MnO2 in P42nm was studied in PET-OMat-S+D3(BJ) (machine-learned potential), where its volume equals 10 Å³/atom. In experiments on MnO2 (P42/mnm), the volume is 9.21 Å³/atom (diffraction). NiCu3 in Cmmm was studied in EAM (force field) (remark: doubtful: it relaxed to a cell whose proportions differ from the given one's by over 8%), where its volume equals 12 Å³/atom. GaAlP2 in Cm ((001) biaxial strain, ε = +0.8%) was studied in GGA-PBEsol, where its volume equals 20 Å³/atom. Within rVV10, ReMo3O12 in Pm is found to have a volume of 13 Å³/atom. Within PET-OMAD-S (machine-learned potential), Hf4S7Se in R3m is found to have a volume of 22 Å³/atom. Within PET-MAD-S 1.6 (machine-learned potential), Sn2SiGeO8 in Immm is found to have a volume of 10 Å³/atom. Ga2NP in P-6m2 was studied in PBE+D3(BJ), where its volume equals 20 Å³/atom. Within GGA-PBE, MgZnSe2 in R3m is found to have a volume of 25 Å³/atom.